Computed values

## Na2MgP (#129)
r2SCAN+rVV10, for the best-conducting or the mean polarisation results
photon energy at which the imaginary part of the interband dielectric function reaches 1 (highest-conductivity polarization or polarization average): 1.48 eV
energy ħω_pl of the lowest plasma resonance (highest-conductivity or mean polarisation): 1.28 eV

## AgCdScI6 (P312)
r2SCAN+rVV10 results
volume per atom: 34.6 Å³ per atom

## RhReAs2Te2 (#4)
r2SCAN+rVV10 results
volume per atom: 20.2 Å³ per atom

## PtCu4Zn2 (Immm)
r2SCAN meta-GGA results
total magnetic moment per atom: 0.00 μB/atom

## CaCu2Si2 (I4/mmm)
PET-OMAD, Reuss's bound at 300 K (on a structure that the potential relaxed and DFT didn't) results
MLIP-predicted bulk modulus (Reuss average) at 300 K: 82 GPa
observed: bulk modulus 93 GPa

## Ca3Ga4As (#166)
r2SCAN meta-GGA results
transport spin polarization (negative if minority spins dominate): 0.0 %
smallest principal value of the plasma frequency tensor: 1.78 eV
largest principal value of the plasma frequency tensor: 2.34 eV
product of bulk resistivity and electron mean free path: 34.6 10⁻¹⁶ Ω m²
minimum ρλ over the transport axes: 30.6 10⁻¹⁶ Ω m²
ρ0λ along the worst transport axis: 47.0 10⁻¹⁶ Ω m²

## Li4TiSiO6 (#8)
r2SCAN meta-GGA results
formation energy: -2.77 eV/atom

## TlIn3Br4 (Amm2)
r2SCAN meta-GGA results
electron effective mass: 0.26 m0

## WO2 (#194)
r2SCAN+U results
formation energy: -1.82 eV/atom
observed: WO2 (monoclinic, P21/c): formation enthalpy -589.5 kJ/mol, or -2.037 eV/atom (298 K)

## Cu2Te2I (#71)
r2SCAN+rVV10 results
computed E_gap: 0.00 eV

## ordered Hg0.25Zn0.75Se (#25)
HSE06 hybrid DFT results
computed E_gap: 1.53 eV

## BaMo3S3 (P63/m)
r2SCAN+rVV10 results
volume per atom: 20.3 Å³ per atom

## Y2ZnSi3 (#187)
DFT (PBEsol) results
intrinsic resistivity at 300 K: 15.7 micro-ohm cm

## Li3VS4 (#215)
r2SCAN+rVV10 results
formation energy: -1.23 eV/atom

## NaCa4Pb13Sb2 (P4/m)
r2SCAN meta-GGA results
total magnetic moment per atom: 0.00 μB/atom

## chalcopyrite ZnSnAs2
r2SCAN+rVV10 results
conduction-band density of states effective mass: 0.03 m0
m*e along the lightest axis: 0.03 m0
electron effective mass in the heaviest direction: 0.04 m0
interband spacing to the next-higher band at the electron band edge: 1.05 eV
valence-band DOS effective mass: 1.17 m0
hole effective mass in the lightest direction: 0.36 m0
observed: hole mass 0.35 m_e

## ScTeCl (#63)
r2SCAN meta-GGA results
electron effective mass: 0.94 m0

## CaMg2TeBr4 (#164)
r2SCAN+D3 results
volume per atom: 28.6 Å³ per atom

## ordered Hg0.5Cd0.5S (#166)
r2SCAN+rVV10 results
mass per unit volume: 6.03 g/cc
E_hull (compound itself excluded from the hull): 106 meV per atom
E_coh per atom: 2.46 eV/atom

## Rb2CaSiO4 (I-4)
r2SCAN meta-GGA results
volume per atom: 17.8 Å³ per atom

## Na5Ir2HF12 (#1)
r2SCAN meta-GGA results
mass per unit volume: 4.74 g/cc
E_hull (compound itself excluded from the hull): 63 meV per atom
E_coh per atom: 3.92 eV/atom

## CsI3 (#62)
r2SCAN+rVV10 results
computed E_gap: 2.04 eV
observed: band gap 1.79 eV (single crystal)

## Rb2Rh4P3 (#139)
r2SCAN meta-GGA results
maximum zone-center phonon frequency without the nonanalytic correction: 396 1/cm
min. optical phonon freq.: 44 1/cm
ν(Rb) for oscillation in unison with its own images: 71 1/cm

## MnRuAs (P63/mmc)
r2SCAN meta-GGA results
computed E_gap: 0.00 eV